First-principles data

* CuFeCoSn2 (Pmma): vdW-DF2 E_f 0.16 eV atom⁻¹
* hafnium zirconium niobium sulfide Hf2ZrNbS8 (Pm), 2D sheet, 1-layer slab: PET-MAD-S 1.6 (machine-learned potential) (remark: doubtful: it includes the strain energy of another functional's geometry) E_f -1.64 eV atom⁻¹
* rhodium bismuth sulfide RhBiS (P2_13): SCAN+rVV10 (remark: doubtful: it includes the strain energy of another functional's geometry) E_f -0.51 eV atom⁻¹
* InAuCuBi (P3m1): r²SCAN+SOC (remark: doubtful: it includes the strain energy of another functional's geometry) E_f -0.05 eV atom⁻¹
* sodium thallium aluminum fluoride NaTl2AlF6 (Fm-3m): r²SCAN+rVV10 E_f -3.02 eV atom⁻¹
* nickel silver gold carbide Ni9Ag2AuC3 (P-3m1): SevenNet-0 (machine-learned potential) E_f 0.07 eV atom⁻¹
* BaRu2O6 (P-31m): MACE-MPA-0 (machine-learned potential) E_f -1.61 eV atom⁻¹
* vanadium carbide V3C (Pnma): DFT (r2SCAN) E_f -0.41 eV atom⁻¹
* Ca-Zn compound CaZn11 (I4_1/amd): MACE-MPA-0 (machine-learned potential) E_f -0.16 eV atom⁻¹
* Ti2Cr2C3N (R-3m): DFT (r2SCAN) E_f -0.65 eV atom⁻¹
* MgAsTe2Br (C2/m): MACE-MPA-0 (machine-learned potential) E_f -0.62 eV atom⁻¹
* Al2NP (R3m): MACE-MPA-0 (machine-learned potential) E_f -0.78 eV atom⁻¹
* BaAgF5 (P-1): DFT (r2SCAN) E_f -2.52 eV atom⁻¹
* Li-Yb-Pb compound LiYbPb (P-6m2): r²SCAN+rVV10 E_f -0.60 eV atom⁻¹
* Ti-Ni compound Ti2Ni3 (Cmcm): DFT (r2SCAN) E_f -0.42 eV atom⁻¹
* ordered Mg0.5Hg0.25Zn0.25Se0.5S0.5 (C2): SCAN+rVV10 E_f -1.03 eV atom⁻¹
* Mg5TiIr6 (Immm): DFT (PBEsol) E_f -0.39 eV atom⁻¹
* ordered GeS0.25Se0.5Te0.25 (Pm): DFT-LDA (remark: doubtful: it includes the strain energy of another functional's geometry) E_f -0.18 eV atom⁻¹
* Ti-Rh compound TiRh8 (I4/mmm): r²SCAN+SOC (remark: doubtful: it includes the strain energy of another functional's geometry) E_f -0.28 eV atom⁻¹
* GeSe2 (P3_121): DFT (r2SCAN) E_f -0.22 eV atom⁻¹ [measured: GeSe2 (P21/c): formation enthalpy = -102 kJ/mol, or -0.353 eV per atom (by combustion calorimetry in fluorine)]
* Ti-Ru compound Ti5Ru3 (P4/mmm): DFT (r2SCAN) E_f -0.65 eV atom⁻¹
* Y4TeSe2 (R-3m): OFR2 (remark: doubtful: it includes the strain energy of another functional's geometry) E_f -1.50 eV atom⁻¹
* hafnium molybdenum nitride HfMoN2 (P-6m2): DFT (r2SCAN) E_f -1.10 eV atom⁻¹
* W-Ag compound W6Ag (R-3): optB88-vdW (remark: doubtful: it includes the strain energy of another functional's geometry) E_f 0.29 eV atom⁻¹
* ordered Ba0.5Ca0.5Te2 (P4/nbm): PET-MAD-S 1.6 (machine-learned potential) E_f -1.35 eV atom⁻¹
* Mo-Cr-Rh compound MoCr3Rh4 (I4/mmm): SevenNet-l3i5 (machine-learned potential) (remark: not the ground state) E_f -0.14 eV atom⁻¹
* ordered SrTe0.1S0.1Se0.8 (Cmmm): DFT (r2SCAN) E_f -2.33 eV atom⁻¹
* Ta-Nb-V compound Ta4NbV2 (P2_1/m): DFT (r2SCAN) (remark: doubtful: it includes the strain energy of another functional's geometry) E_f 0.04 eV atom⁻¹
* FeSeO (P21/c): DFT (r2SCAN) (remark: doubtful: it includes the strain energy of another functional's geometry) E_f -0.52 eV atom⁻¹
* VMoMnFeAl (R3m): SevenNet-0 (machine-learned potential) E_f -0.23 eV atom⁻¹
* magnesium aluminum boride Mg2Al3B10 (P6/mmm): DFT (r2SCAN) E_f -0.16 eV atom⁻¹
* Nb-Mo-Fe compound Nb5Mo4Fe (P4/mmm): SevenNet-0 (machine-learned potential) E_f -0.18 eV atom⁻¹